{"compound": "InGa3Se4I4", "space_group": "P1", "method": "r2SCAN+D3(BJ)", "V/N [Å3/atom]": 32.9}
{"compound": "L12 MnNi3", "space_group": "Pm-3m", "method": "HSE12s", "V/N [Å3/atom]": 12.1, "experiment": "volume = 11.60 Å³/atom (diffraction)"}
{"compound": "CaAg2Ge2", "space_group": "I4/mmm", "method": "LAK", "V/N [Å3/atom]": 21.7, "experiment": "volume = 20.49 Å³/atom (diffraction)"}
{"compound": "BaCa5HfO8", "space_group": "Immm", "method": "PBEsol", "V/N [Å3/atom]": 15.2}